DFT results

We ran HSE06 on antimony thiophosphate (C2221) and found that its theoretical energy gap is 2.71 eV. We ran AM05 on a neutral Sn-on-Ge antisite in Hf2SnGeO8 (Cmm2) (48-atom cell, from the pure elements) (remark: doubtful: it includes the strain energy of another functional's geometry) and found that its energy of formation is -0.27 eV. When magnesium-site antimony in MgCd2Hg2S5 (I-4m2) (site fraction 1/5) is calculated with PBEsol, the energy of substitution is 3.92 eV. When a neutral indium monovacancy (site 5 of 6) in In3NPSb (Cm) (36-atom cell, μ_i = μ_i(pure element)) is calculated with HSE06 (remark: doubtful: it includes the strain energy of another functional's geometry), the energy of formation is 2.62 eV. We ran r²SCAN+D4 on a neutral Ga-on-As antisite (site 4 of 6) in In2Ga5As6Sb (R3m) (42-atom cell) (remark: doubtful: the moment doesn't fit the electron count, so bands are partly filled on this k-mesh) and found that its net spin magnetic moment per cell is 0.649 μ_B and its highest spin magnetic moment among all atomic sites is 0.083 μ_B. We ran PBEsol on the In3Al2P5(010) surface (Cm) (thickness t = 6.1 Å) and found that its theoretical E_g (direct) is 0.821 eV. As measured, In3Al2P5 (alloy, P63mc) has a band gap of 2.23 eV (nanostructure, 300 K, photoluminescence). We ran MS-B86bl on S substituting for N in La9In3N2 (P-3m1) (1 in 4) (remark: doubtful: it includes the strain energy of another functional's geometry) and found that its energy of substitution is -0.33 eV. We ran HSEsol on the La3RuIn(10-10) surface (P63/mmc) (thickness t = 6.5 Å) and found that its average DOS within approximately ±0.2 eV of the Fermi level is 0.760 states/eV per atom. We ran HSE06 on W substituting for Mo (next to 4 Mo, 1 Ta and 3 Ti) in Ti3TaMo8 (Immm) (1 in 24) and found that its average DOS within approximately ±0.4 eV of the Fermi level is 0.584 states/eV per atom. We ran PET-OMat-S (machine-learned potential) on Hf5ZrCoIn2 (Amm2) and found that its volume per atom is 21.0 Å^3/atom. We ran SCAN on a neutral germanium monovacancy in germanium(IV) selenide (I-42d) (30-atom simulation cell, Ge-rich chemical potentials) (remark: doubtful: it includes the strain energy of another functional's geometry) and found that its energy of formation is 2.25 eV. We ran r2SCAN on UPd2Ga (Pnma) and found that its average DOS within approximately ±0.4 eV of the Fermi level is 0.970 states/eV per atom, its DOS spin polarization near E_F is 54.89 % and its highest spin magnetic moment among all atomic sites is 2.452 μ_B. When the TaW4Ir5(110) surface (P4/mmm) (thickness t = 7.8 Å) is calculated with r2SCAN, the E_vac − E_F is 4.82 eV. When CoPt2Rh12 (I4/m) is calculated with HSE12s, the average DOS within approximately ±0.4 eV of the Fermi level is 0.559 states/eV per atom, the DOS spin polarization near E_F is -63.07 % and the highest spin magnetic moment among all atomic sites is 2.496 μ_B. We ran r²SCAN+SOC on Ta substituting for Zr (site 1 of 4) in Zr5Ti3N8 (Cmm2) (1 in 10) and found that its average DOS within approximately ±0.4 eV of the Fermi level is 0.377 states/eV per atom. We ran PBEsol on La substituting for Ca (site 1 of 2) in Ca2Al3Si4 (P21) (1 in 8) and found that its unit cell dimension a is 5.657 angstrom, its length of lattice vector b is 7.904 angstrom, its cell length c is 7.912 angstrom, its avg. dopant–NN distance (18 neighbors) is 3.323 angstrom and its relative change in mean atomic volume is 0.491 %. When a neutral antimony monovacancy (site 3 of 4) in KGaSb4 (Pnma) (48-atom cell, μ_i = μ_i(pure element)) is calculated with HSE06 (remark: doubtful: it includes the strain energy of another functional's geometry), the energy of formation is 1.78 eV. When the Al3BNP3(010) surface (Cm) (thickness t = 5.2 Å) is calculated with HSE06, the IP is 5.61 eV. We ran r2SCAN on Al substituting for Sn (9-fold site) in La10Sn4O3 (I4/mmm) (1 in 8) and found that its average DOS within approximately ±0.4 eV of the Fermi level is 0.840 states/eV per atom. We ran LDA on As substituting for Se (site 1 of 2) in Tl2Hg3Se4 (C2/c) (1 in 16) and found that its theoretical largest eigenvalue gap in the neighborhood of the Fermi level is 0.774 eV and its theoretical highest occupied to lowest unoccupied eigenvalue gap is 0.000 eV. Experiment gives undoped Tl2Hg3Se4 (C2/c) an optical gap of 1.57 eV (at an unstated temperature). We ran MS0 on the Ti3Ge2(100) surface (P4/mbm) (thickness t = 6.7 Å) and found that its theoretical energy gap is 0.00 eV. When a 2D sheet of hafnium pentatelluride (Cm) (1 layer thick) is calculated with HSE06+D3, the cleavage energy E_cl is 0.22 J/m2. We ran HSE06 on vacancy-ordered double perovskite rubidium hexachlorostannate(IV) and found that its theoretical energy gap is 4.11 eV. Experimentally, it has an optical gap of 4.42 eV (powder, diffuse reflectance). When orthorhombic calcium metagermanate perovskite is calculated with r²SCAN+rVV10, the volume per atom is 10.3 Å^3/atom. When CaGeO3 (Pnma) is measured, the volume is 10.32 Å³/atom (diffraction). We ran PBEsol on a (101)-oriented film of BaCo2Si2 (about 11 Å thick, orientation given in the ordered crystal's axes, with arsenic in place of the outermost silicon) and found that its magnetization M is 0.09 Bohr magnetons per atom. When Zn substituting for Si in YSi2 (P6/mmm) (1 in 16) is calculated with r2SCAN, the energy of substitution is -0.88 eV. We ran HSE06 on the (110) surface of ZrTiFe2 (P4/mmm) (8.5 Å film) (remark: doubtful: it includes the strain energy of another functional's geometry) and found that its surface energy is 2.81 J/m2. When a 2D sheet of Hf4TiSSe9 (Cm) (1 layer thick) is calculated with r²SCAN+rVV10, the enthalpy of formation is -1.44 eV per atom. We ran HSE06 on a neutral nickel monovacancy in CoFeNiO4 (Imma) (28 atoms/cell) (remark: doubtful) and found that its theoretical largest eigenvalue gap in the neighborhood of the Fermi level is 0.700 eV, its theoretical highest occupied to lowest unoccupied eigenvalue gap is 0.700 eV, its net spin magnetic moment per cell is 18 μ_B and its highest spin magnetic moment among all atomic sites is 4.088 μ_B. When gallium-site silicon in In3Ga2P2Sb3 (C2) (site fraction 1/6) is calculated with PBEsol (remark: doubtful), the energy of substitution is 1.16 eV. When gold-site indium in L10 AuCu (site fraction 1/16) is calculated with HSE06 (remark: doubtful: it relaxed to a cell whose proportions differ from the given one's by over 8%), the average DOS within approximately ±0.4 eV of the Fermi level is 0.241 states/eV per atom. When Li substituting for Fe (site 2 of 2) in 6H-BaFeO3 (P63/mmc) (1 in 6) is calculated with HSE06, the average DOS within approximately ±0.4 eV of the Fermi level is 0.004 states/eV per atom, the net spin magnetic moment per cell is 17 μ_B and the highest spin magnetic moment among all atomic sites is 3.944 μ_B.